Compound & Space group & Case & Functional & Remark & Result & observed \\
\hline
cubic perovskite BaMoO3 & Pm-3m & - & PET-MAD-S 1.6 (machine-learned potential) & - & Voigt–Reuss–Hill shear modulus 89.77 GPa; Hill-averaged Young's modulus 228.2 GPa; C11 290.5 GPa; C12 103.8 GPa; C44 87.46 GPa; Poisson's ratio from the Hill-averaged bulk and shear moduli 0.271 & shear modulus 94 GPa (cubic perovskite) \\
2H-CuYO$_{2}$ & - & - & r²SCAN & - & mean atomic volume 15.3 Å3/atom & - \\
HgCd$_{3}$Te$_{4}$ & R3m & - & HSE & - & calculated min. direct gap 0.937 eV & Cd0.75Hg0.25Te (alloy, F-43m): optical gap 1.15 eV (film, electrodeposited as x = 0.72, annealed at 300 C with Hg loss, optical absorption) \\
Sn$_{3}$NiCu$_{2}$ & Cmmm & - & HSE & without LO-TO splitting & highest-frequency Γ mode without LO–TO splitting 204 cm^-1 & - \\
TaAuBr$_{6}$ & R-3 & - & SevenNet-0 (machine-learned potential) & - & mean atomic volume 30.8 Å3/atom & - \\
Cs$_{2}$SeCl$_{2}$Br$_{4}$ & I4/mmm & - & HSE & - & calculated bandgap energy 2.89 eV & - \\
Co$_{2}$Cu$_{2}$Fe$_{3}$ & C2/m & fixed Ru$_{3}$Cu$_{2}$Co$_{2}$ cell & DFT-LDA & - & DOS within ~0.2 eV of E$_{F}$ 1.022 states/eV per atom; spin polarization ratio near the Fermi energy -63.47 %; largest single-site spin moment (m$_{max}$) 2.604 Bohr magnetons & - \\
PbSnPd$_{5}$ & P4/mmm & - & PET-MAD-S 1.6 (machine-learned potential) & - & mean atomic volume 18.0 Å3/atom & - \\
Si$_{2}$H$_{8}$NO$_{2}$P & P2$_{1}$/c & - & r2SCAN+D3(BJ)-ATM & - & average electron effective mass 1.31 m_0 & - \\
C$_{9}$H$_{8}$ClNO$_{3}$ & P-1 & - & HSE06+D3 & - & mean atomic volume 10.7 Å3/atom & volume 10.76 Å³/atom (120 K, diffraction) \\
ReMoTiS$_{6}$ & P3m1 & under an applied pressure of 1 GPa & r2SCAN+rVV10 & - & lattice constant a 3.238 angstrom; cell length c 17.62 angstrom; calculated density 5.422 g/cm3; average distance from each atom to its closest neighbor 2.400 angstrom; shortest bond length from Ti to its first coordination sphere 2.397 angstrom; maximum first-shell bond length around titanium 2.414 angstrom & - \\
hexagonal WC & P-6m2 & -2.4% uniaxial strain along [1-100] & HSE & - & calculated bandgap energy 0.00 eV & unstrained WC (P-6m2): band gap 0 eV (a metal, no gap) \\
AlAuSTe & I2$_{1}$2$_{1}$2$_{1}$ & - & HSE & doubtful & direction-averaged hole mass m$_{h}$ (harmonic mean) 0.301 m_0 & - \\
Pd$_{4}$W$_{3}$V$_{5}$ & I4mm & ordered I4mm structure with 67% unlike-atom pairs & r2SCAN+SOC & doubtful: it includes the strain energy of another functional's geometry & enthalpy of formation -0.08 eV/atom & - \\
AgC$_{2}$N$_{3}$ (silver dicyanamide) & Cmcm & - & DFT-LDA & - & mean atomic volume 12.4 Å3/atom & AgC2N3 (Pnma): volume 14.53 Å³/atom (diffraction) \\
MoSn2S4Se2 & C2/m & +1% biaxial strain in the (001) plane & r2SCAN+rVV10 & - & lattice constant a 19.67 angstrom; b 3.631 angstrom; cell length c 5.836 angstrom; calculated density 4.935 g/cm3; average distance from each atom to its closest neighbor 2.543 angstrom; shortest bond length from Se to its first coordination sphere 2.605 angstrom & - \\
Ta2V4FeIr & Pm & +0.5% uniaxial strain along [010] & PET-OMat-S (machine-learned potential) & - & strain energy E$_{s}$ 0.333 meV/atom; stress along the uniaxial loading direction (positive for tension) 1.502 GPa & - \\
SnHgCu$_{2}$S$_{4}$ & I-42m & under uniaxial strain of -4.5% in the [100] direction, other dimensions fixed & HSE & - & calculated min. direct gap 0.863 eV & unstrained SnHgCu2S4 (I-42m): band gap 0.9 eV (powder, diffuse reflectance) \\
Zn$_{2}$Cd$_{3}$MgTe$_{6}$ & P3m1 & - & GGA-PBEsol & - & average electron effective mass 0.08 m_0 & - \\
Cu$_{7}$Ru$_{2}$ & Immm & - & GGA-PBEsol & without LO-TO splitting & highest-frequency Γ mode without LO–TO splitting 275 cm^-1 & - \\
Zn$_{2}$Be$_{2}$STe$_{3}$ & Pmm2 & - & r²SCAN & - & average electron effective mass 0.33 m_0 & - \\
C$_{4}$N$_{4}$O$_{4}$Ge & P2$_{1}$/c & fixed C$_{4}$N$_{4}$O$_{4}$Si cell & HSE06+D3(BJ) & - & calculated min. direct gap 6.922 eV & - \\
C$_{4}$Cl$_{3}$CoO$_{4}$Sn & R3 & - & HSE06+D3 & - & calculated min. direct gap 4.486 eV & - \\
Heusler TiCo2Sn & Fm-3m & +3% biaxial strain in the (110) plane & DFT-LDA & doubtful & mean atomic volume 13.6 Å3/atom & unstrained TiCo2Sn (Fm-3m): volume 13.91 Å³/atom (diffraction) \\